DFT results

Formula & Symmetry & System & Theory & Remark & Calculated smallest direct gap [eV] & experiment \\
\hline
rhombohedral SnSiO4 & R-3m & under 2 GPa pressure & DFT-PBEsol & - & 2.958 & - \\
trigonal Zn2SSe & P3m1 & ε_biax = -3.6% in the (0001) plane, all other strains zero & HSE06@PBE & - & 2.803 & - \\
trigonal AlGa5N6 & P3m1 & (0001) in-plane biaxial strain of +2.4% & DFT-PBE & - & 1.650 & - \\
trigonal SiGe & P-3m1 & - & B3LYP & - & 1.842 & - \\
orthorhombic Hf2LaKO6 & Amm2 & - & PBE0 & - & 6.132 & - \\
PbSiAs2 & - & sheet & PBE+D3(BJ) & - & 0.291 & - \\
monoclinic HgZnCd4Te6 & Pm & ε = +2.25% along [010], all other strain components zero & DFT (LDA) & doubtful: the gap is so narrow that the bands may be crossed or inverted & 0.135 & - \\
InAlAs2 & P3m1 & +3.6% uniaxial strain along [0001] & HSE06@PBE & - & 0.784 & - \\
Pb4Mg4S7Se & Cm & -1% biaxial strain in the (100) plane & WC & - & 1.611 & - \\
orthorhombic HfSnSi2O8 & Pmmm & - & DFT-PBE & - & 1.710 & - \\
rhombohedral ZnBeS2 & R3m & - & DFT-PBEsol & - & 3.200 & - \\
hexagonal Sn3Hf3N8 & P-6 & under 10 GPa pressure & DFT-PBE & - & 0.999 & - \\
GaAlN2 & P3m1 & - & r²SCANh & - & 3.813 & - \\
BiSeBr & Pnma & - & GW (G0W0@PBE) & doubtful: the step to a band edge, which was taken from another method's bands, may not hold here & 2.222 & BiSeBr (Pnma): smallest direct gap 1.54 eV (film, room-temperature photoluminescence peak) \\
monoclinic GeSi5N8 & Pm & - & PBE0@PBE & - & 6.373 & - \\
SiO2 & C2/c & - & HSE06@PBE & - & 7.403 & SiO2 (P42/mnm): optical gap 8.75 eV (single crystal, 290 K, optical absorption threshold) \\
orthorhombic Sn2HfPb3O9 & Cmmm & - & DFT-r2SCAN & - & 3.137 & - \\
monoclinic Ge5STe4 & Cm & (001) in-plane biaxial strain of -1.2% & HSE06@PBE & - & 0.962 & - \\
tetragonal NbLaO4 & P-4m2 & keeping the LuNbO4 lattice & r²SCAN0 & - & 3.476 & unstrained NbLaO4 (monoclinic fergusonite, C2/c): band gap 4.35 eV (powder, UV-vis diffuse reflectance) \\
rock-salt CaS & Fm-3m & at 6 GPa & DFT-HSE06 & - & 4.388 & CaS (NaCl type, Fm-3m) at ambient pressure: smallest direct gap 5.34 eV (single crystal, 2 K, direct gap at X point) \\
rhombohedral In3AlSbP3 & R3m & - & PBE+D3 & - & 0.320 & - \\
tetragonal Hf2PbBaO6 & P4/mmm & - & HSEsol & - & 4.692 & - \\
tetragonal GeSiO4 & I-4 & (110) in-plane biaxial strain of +0.75% & HSE06@PBE & - & 6.382 & - \\
PbAl2HfO6 & P-3m1 & - & DFT-r2SCAN & - & 2.032 & - \\
WSSe & - & two-dimensional (2D) nanosheet & DFT-HSE06 & - & 2.352 & - \\
rhombohedral Ge2SeTe & R-3m & - & DFT (LDA) & doubtful: the gap is so narrow that the bands may be crossed or inverted & 0.125 & - \\
rhombohedral NbBiNa2O6 & R3 & keeping the Na2TaNbO6 lattice & vdW-DF-C09 & - & 1.539 & - \\
rhombohedral Al2B3P5 & R3m & - & HSEsol & - & 2.125 & - \\
orthorhombic AlGaScN3 & Imm2 & - & DFT-PBE & - & 2.039 & - \\
rhombohedral Sb2SSeTe & R3m & - & PBE+D3(BJ) & - & 0.568 & - \\
WMo3S4Se4 & - & two-dimensional (2D) nanosheet & DFT-PBE & - & 1.675 & - \\
rhombohedral Al4GaIn3O12 & R3 & under 20 GPa pressure & DFT-HSE06 & - & 4.920 & - \\